DFT results

| crystal | space group | functional | theoretical Eg [eV] | expt. |
|---|---|---|---|---|
| LaOBr | P4/nmm | HSEsol | 5.1 | band gap 5.35 eV (powder, diffuse reflectance) |
| SrB2O3F2 | P31m | evGW0 | 11.2 | - |